Crystal & Space group & System & experiment & Theory & Cell volume per atom [Å³ per atom] \\
\hline
Mo$_{2}$ZrN$_{3}$ & R32, No. 155 & - & - & DFT (PBEsol) & 10 \\
Pb$_{3}$BaF$_{8}$ & Pm$\bar{3}$m, No. 221 & - & - & HSE06 hybrid DFT & 18 \\
ZnHg$_{4}$Se$_{2}$Te$_{3}$ & Imm2, No. 44 & - & - & PET-OMat-S (machine-learned potential) & 33 \\
ZnCaBa & P4/nmm, No. 129 & - & - & HSE06 hybrid DFT & 38 \\
Ga$_{2}$AgNaO$_{4}$ & R$\bar{3}$m, No. 166 & 1 + 1 superlattice & - & DFT-LDA & 12 \\
AuAg$_{2}$Na$_{3}$F$_{6}$ & C2/m, No. 12 & - & - & SevenNet-0 (machine-learned potential) & 16 \\
ZnHg$_{4}$S$_{4}$Te & Imm2, No. 44 & - & - & Stillinger-Weber (force field) & 25 \\
MoB (molybdenum monoboride) & I4$_{1}$/amd, No. 141 & +0.8% biaxial strain in the (100) plane & unstrained MoB (I41/amd): volume = 10.23 Å³/atom (diffraction) & DFT (PBEsol) & 10 \\
LaO$_{2}$ & Immm, No. 71 & - & - & optB88-vdW & 17 \\
InCu$_{3}$ & I4/mmm, No. 139 & - & - & r2SCAN+rVV10 & 14 \\
YLa$_{3}$O & Pm$\bar{3}$m, No. 221 & at 0.5 GPa & - & r2SCAN meta-GGA & 28 \\
RbCsTeF$_{4}$Br$_{2}$ & I$\bar{4}$m2, No. 119 & - & - & HSE12 & 30 \\